DFT results

According to r2SCAN+rVV10, PtTeBr (P42/mmc) has a signed distance to the hull of all other phases (positive above) of -55 meV atom⁻¹. According to r2SCAN, LuBiF6 (Pmn21) has a calculated energy gap of 5.98 eV. According to r2SCAN+U, Co4F15 (P2/m) has a formation energy per atom of -1.74 eV per atom. According to r2SCAN, Ba2B6O11 (Pnn2) has an atomic volume of 11.7 Å³ per atom. At the r2SCAN+rVV10 level, NiH3AsO6 (P6_3) shows a ρ of 4.19 g/cm3, a signed distance to the hull of all other phases (positive above) of 66 meV atom⁻¹ and a cohesive energy Ec of 3.99 eV per atom. According to r2SCAN, Rb3AsF6 (C2/m) has a ρ of 3.67 g/cm3, a signed distance to the hull of all other phases (positive above) of 106 meV atom⁻¹ and a cohesive energy Ec of 3.66 eV per atom. At the HSEsol level, magnesium aluminum sulfide (MgAl2S4) (Pnma) shows a formation energy per atom of -1.38 eV per atom. At the r2SCAN level, NaRuO2F2 (I41md) shows an atomic volume of 11.6 Å³ per atom. At the PBEsol level, α-MoSi2 (compare: mixture) shows a GGA-PBEsol bandgap Eg of 0.00 eV. According to r2SCAN, AuVS2 (P63/mmc) has a bulk modulus of 85 GPa. According to HSE06, LiSiBO4 (I-4) has a calculated energy gap of 8.64 eV. According to HSE06+D3, thallium lutetium yttrium oxide (Tl5Lu3Y2O10) (C2/m) has a formation energy per atom of -2.51 eV per atom. At the r2SCAN+U level, sodium nickel manganese oxide (NaNiMn2O6) (C2/m) shows a calculated energy gap of 1.14 eV. At the r2SCAN level, the Li-Sr-Ga compound Li5Sr2Ga12 (R-3m) shows a ρ of 5.07 g/cm3, a signed distance to the hull of all other phases (positive above) of 85 meV atom⁻¹, a cohesive energy Ec of 2.74 eV per atom and an electronic DOS g(EF) of 0.33 per eV per atom. In the lab, KBe2BO3F2 (R32) shows an optical gap of 8.45 eV (UV absorption edge). At the HSE06 level, KBe2BO3F2 (R32) shows a calculated energy gap of 8.14 eV. At the PBE force theorem level, LiMn2GeN (P4/mmm) (transition: Néel) shows a paramagnetic Curie temperature θp (force theorem) of -165 K.